Simulation summary

α-NaFeO2-type potassium bismuth sulfide by HSE06+D3 → volume per atom 26 Å³/atom; vs measured: volume = 27.18 Å³/atom (293 K, diffraction)